Computed values

Within optB86b-vdW, LiSb2Te4 (R-3m) is found to have a formation enthalpy of -0.3 eV/atom.

Within r2SCAN+rVV10, from the elastic constants, ordered Mg0.2Cd0.8Se (I-4) is found to have a longitudinal sound velocity v_l (polycrystalline average) of 3.76 km s⁻¹, a v_t (polycrystal) of 1.70 km s⁻¹ and an elastic Debye temperature of 186 K.

Within r²SCAN, Hf3YN4 (10-12) (P63/mmc) is found to have a work function Φ of 2.7 eV.

Within r2SCAN+U, FeTi2O10P2 (P21/c) is found to have a thermal-conductivity-weighted median phonon mean free path Λ_50 at 300 K (Boltzmann transport, r2SCAN with Hubbard U) of 14.4 nm, a four-phonon contribution to the total scattering rate of heat-carrying phonons at 300 K (BTE, r2SCAN+U) of 9.0 % and a proportion of r2SCAN+U κ_lat remaining with grain-boundary scattering in 50 nm grains at 300 K of 73.7 %.

orthorhombic ZnSiN2 (Pna21) (carriers: electrons) was studied in HSE06 with spin-orbit coupling where it matters, over all directions, where its average electron effective mass equals 0.36 mₑ.

InNb6Sb (110) (Pm-3) was studied in r²SCAN, where its specific surface energy equals 2.1 J/m^2.

Within r2SCAN+rVV10, the (102) surface of LaZnPO (P4/nmm) is found to have an ionization energy of 3.9 eV.

Within r²SCAN, ordered Cu2Te2.5S0.5 (021) (Pmmn) is found to have a specific surface energy of 0.2 J/m^2.

Ta2SbS10 (P21212) was studied in r2SCAN+D4, where its atomic volume equals 28 Å3/atom.

Ga2SbSe4 (P4/nnc) was studied in HSE06+D3, where its formation enthalpy equals -0.6 eV/atom.

Measurements on Sn2TiO4 (P42/mbc) find a band gap of 1.5 eV (powder, surface photovoltage spectroscopy). Within G0W0 with the Wannier-Mott model (from r2SCAN), Sn2TiO4 (P42/mbc) (remark: with the binding by the Wannier-Mott model) is found to have a calculated optical band gap (G0W0-BSE) of 2.28 eV and a lowest direct excitonic transition energy from G₀W₀ and the Bethe–Salpeter equation of 2.31 eV.

BiAgSr (P63/mmc) was studied in r²SCAN, where its formation enthalpy equals -0.7 eV/atom.

Al5W (P6322) was studied in r2SCAN, from the optical spectrum, where its Drude plasma frequency equals 4.04 eV.

PtPdTe (P4/nmm) was studied in r2SCAN+rVV10, where its magnetic moment per atom equals 0.0 μB/atom.

Within G0W0 with spin-orbit coupling, Re3Tl2S6 (C2/c) is found to have a calculated band-gap energy of 1.9 eV.

Ce3GeO8 (100) (I-42m) was studied in r²SCAN, where its specific surface energy equals 1.1 J/m^2.

Within the Boltzmann equation for a metal (r2SCAN, scaled by Ziman's formula, with PBEsol's spin-orbit correction), Zr2GeTe (P63/mmc) (spin-orbit: if heavy) is found to have an electron-phonon resistivity at 77 K in the Ziman approximation of 4.98 uOhm cm.

TiZrC2 (R-3m) was studied in r2SCAN with the coupling to phonons, where its r2SCAN electronic specific heat coefficient γ, including any spin-orbit correction equals 1.54 mJ/(mol K²).

Within scattering in proportion to the density of states in r2SCAN with spin-orbit coupling, CdGa4Sb4S (R3m) (temperature: 900) is found to have a thermopower of the undoped material at 900 K with DOS-proportional scattering of -109 μV/K.

The (110) surface of Tb6RhCd5 (Immm) was studied in r²SCAN (remark: perhaps lowered by a distortion), where its specific surface energy equals 1.1 J/m^2.

Ca2YNbO6 (P21/c) was studied in HSE06, where its calculated band-gap energy equals 5.1 eV.

Within r2SCAN+rVV10, from the Fermi surface, LaY3Mn4Si4 (P4mm) is found to have an average Drude plasma frequency of 0.94 eV.

Within r²SCAN, Pd7Se2 (P21/c) is found to have a hyperbolic bandwidth of 0.00 eV, a chroma C* of 3, a L* value of 76, an a* value of 1, a b* value of 3 and a minimum ħω_p over polarizations of 2.25 eV.

Within r²SCAN, ordered In0.125Al0.875N (Cm) is found to have an optical permittivity ε_opt of 4.50, a min ω_opt(Γ) of 147 cm^-1, a wavenumber of the highest vibrational mode at the Brillouin zone center with TO–LO splitting of 882 cm^-1 and a mean polar phonon frequency of 618 cm^-1.

Within r2SCAN, for the best-conducting or the mean polarisation, BiLaSr (I4/mmm) (remark: above a zero of ε1 at 1.35 eV that is too damped to count) is found to have an energy of the first plasmon for the polarisation of highest conductivity or averaged over polarisations of 10.62 eV.

Within r2SCAN, for the best-conducting or the mean polarisation, YTaB4 (Pbam) (remark: above a zero of ε1 at 0.96 eV that is too damped to count) is found to have an energy of the first plasmon for the polarisation of highest conductivity or averaged over polarisations of 19.56 eV.

Within r²SCAN, oxovanadium(V) phosphate (P4/n) is found to have a ρ_calc of 3.37 g cm⁻³, an energy relative to the most stable decomposition products of -73 meV atom⁻¹ and an atomisation energy per atom of 5.61 eV/atom.

CdZnTeSe (R3m) was studied in DD-r2SCANH with spin-orbit coupling, where its calculated band-gap energy equals 1.7 eV.

SnCdCu2TeSe3 (Cm) was studied in HISS, where its calculated E_g (HISS) equals 0.95 eV and its calculated HISS minimum direct gap minus fundamental gap equals 0.00 eV.

Within r2SCAN, with independent particles, W2MnB2 (P4/mbm) is found to have an extinction coefficient k of the film at 248 nm of 2.45 and a 248 nm refractive index (RI) of the film of 2.52.

RuLaGe3 (I4mm) was studied in r²SCAN, where its atomic volume equals 20 Å3/atom.

Within r²SCAN, the (12-32) surface of Sr3CaIrO6 (R-3c) is found to have a specific surface energy of 1.2 J/m^2.